Computed values

Calculations on rhombohedral NiYO₃ [R3̄c] with SOGGA yield a mean density of states in a window of roughly ±0.4 eV centred on E_F of 0.305 states/eV per atom, a DOS spin polarization near E_F of -10.65 % and a maximum local spin moment of 0.531 Bohr magnetons. As measured, NiYO3 (monoclinic distorted perovskite, insulating state, P21/c) has an ordered moment of 1.4 μB (powder, for Ni).
With PBEsol, we obtain for trigonal CrIrTlO₆ [P312] (remark: doubtful) a mean density of states in a window of roughly ±0.4 eV centred on E_F of 0.591 states/eV per atom, a DOS spin polarization near E_F of 29.41 % and a maximum local spin moment of 1.402 Bohr magnetons.